At the PET-OMAD-S (machine-learned potential) level, ordered Mg0.5Zn0.5Se (I-42d, #122) shows a volume per atom of 24.2 Å^3/atom. At the r²SCAN level, HgPtTi (P4/nmm, #129) shows a volume per atom of 17.8 Å^3/atom. According to GAM, InTlRbCsTe2 (Pm, #6) has a volume per atom of 49.4 Å^3/atom. According to PBEsol, CoNi3 (R-3m) (+0.8% biaxial strain in the (0001) plane) has a volume per atom of 10.5 Å^3/atom. At the r²SCAN+D3(BJ) level, AlGeS (R-3m, #166) shows a volume per atom of 22.0 Å^3/atom. At the PBEsol level, InRb3I4 (Cmmm, #65) shows a volume per atom of 46.2 Å^3/atom. At the PET-MAD-S 1.6 (machine-learned potential) level, AlGaPSb (Pmm2, #25) (biaxial ε_∥ = +1%, (010) plane) shows a volume per atom of 24.8 Å^3/atom. According to r²SCAN+SOC, Ti4C2PS (P-6m2, #187) has a volume per atom of 12.5 Å^3/atom. According to r²SCAN, BaS2 (Immm) has a volume per atom of 30.6 Å^3/atom. Measurements on BaS2 (C2/c) find a volume of 29.04 Å³/atom (diffraction). At the HSE06 level, γ-titanium monoaluminide shows a volume per atom of 16.0 Å^3/atom. At the PBEsol level, Mg3CaPAsI2 (Pm, #6) shows a volume per atom of 25.4 Å^3/atom. At the vdW-DF-cx level, PdRhIn2 (P4/mmm) shows a volume per atom of 17.1 Å^3/atom. According to PBEsol, Sc2Te (I4/mmm, #139) (biaxial ε_∥ = -1.5%, (001) plane) has a volume per atom of 21.5 Å^3/atom. According to PBEsol, V4CrW (P2/m) has a volume per atom of 13.1 Å^3/atom. At the r²SCAN level, GeSi7 (P-4m2) (+4.5% biaxial strain in the (001) plane) shows a volume per atom of 21.5 Å^3/atom. At the HSE06 level, ordered InAs0.25Sb0.75 (Pmm2, #25) (biaxial ε_∥ = -1%, (001) plane) shows a volume per atom of 32.9 Å^3/atom.